DFT results

formula, space group, case, lab value, functional, remark, highest zone-center phonon frequency [cm-1]
cubic lanthanum aluminate, No. 221, "+2% biaxial strain parallel to (111), zero out-of-plane strain", -, PET-OMat-S (machine-learned potential), without LO-TO splitting, 601
α-magnesium, -, -, "highest zone-centre phonon 7.23 THz (hcp, 290 K, Γ3+ mode, from force-constant fit to measured phonon data)", SCAN, without LO-TO splitting, 252
Mg2CdZnO4, No. 123, "-1.5% biaxial strain parallel to (100), zero out-of-plane strain", -, PW91, without LO-TO splitting, 588
cubic magnesium silicide, -, -, "highest zone-centre phonon 266.9 cm⁻¹ (300 K, infrared-active TO mode)", DFT (PBEsol), without LO-TO splitting, 281
AlYO3, No. 156, -, -, SevenNet-l3i5 (machine-learned potential), without LO-TO splitting, 743
PbSi3C2Ge2, No. 35, -, -, PET-OMAD-S (machine-learned potential), without LO-TO splitting, 728
Mg3CdS4, Pm-3m, -, -, PET-OMat-S (machine-learned potential), without LO-TO splitting, 282
HfZrSi2O8, No. 119, at 6 GPa, "HfZrSi2O8 (alloy, I41/amd) at ambient pressure: highest zone-centre phonon 1014 cm⁻¹ (Raman spectroscopy)", DFT (PBEsol), without LO-TO splitting, 1035
Hf5TaC4, P3m1, -, -, PET-OMat-S (machine-learned potential), without LO-TO splitting, 615
anti-CdCl2-type cesium oxide, No. 166, "-3.6% biaxial strain parallel to (0001), zero out-of-plane strain", -, DFT (PBEsol), without LO-TO splitting, 313
Ge5Si, P3m1, -2% biaxial strain in the (0001) plane, -, PET-MAD-S 1.6 (machine-learned potential), without LO-TO splitting, 405
cupric oxide, No. 131, uniaxially strained by -1.2% along [001], "unstrained CuO (monoclinic (tenorite), C2/c): highest zone-centre phonon 625 cm⁻¹ (powder, 300 K, Raman spectroscopy)", DFT (LDA), without LO-TO splitting, 583
SrWO2Se, No. 123, -, -, PET-OMat-S (machine-learned potential), without LO-TO splitting, 492
double perovskite barium magnesium tungstate, No. 225, "+1.6% biaxial strain parallel to (001), zero out-of-plane strain", "unstrained Ba2MgWO6 (Fm-3m): highest zone-centre phonon 812 cm⁻¹ (powder, Raman)", DFT (PBEsol), without LO-TO splitting, 785
ordered Al0.75In0.25P, No. 215, biaxially strained by -0.5% in the (001) plane, -, SevenNet-l3i5 (machine-learned potential), without LO-TO splitting, 395
MnCoAs, P4/nmm, -, -, PET-OMat-S (machine-learned potential), without LO-TO splitting, 304
marcasite-type ruthenium diantimonide, -, -, -, DFT (PBEsol), without LO-TO splitting, 249
L10 NiFe, -, uniaxially strained by -0.8% along [001], -, EAM (force field), without LO-TO splitting, 300
anatase HfO2, I41/amd, -, HfO2 (P21/c): highest zone-centre phonon 773 cm⁻¹ (Raman scattering), MACE-MPA-0+D3(BJ) (machine-learned potential), without LO-TO splitting, 581
cubic Ag2O, Pn-3m, -, "highest zone-centre phonon 540 cm⁻¹ (powder, 300 K, far-infrared absorption)", PET-OMat-S (machine-learned potential), without LO-TO splitting, 515
strontium magnesium tungstate, No. 87, -, "highest zone-centre phonon 857 cm⁻¹ (powder, Raman)", DFT (r2SCAN), without LO-TO splitting, 853
Pb2SSe, -, "sheet, -1% uniaxial strain in its plane, at right angles to a shortest lattice vector", -, DFT (PBE), without LO-TO splitting, 235
thallium pertechnetate, No. 88, -, -, SevenNet-0 (machine-learned potential), without LO-TO splitting, 871
ordered In0.75Ga0.25S, No. 121, -, -, DFT (PBEsol), without LO-TO splitting, 351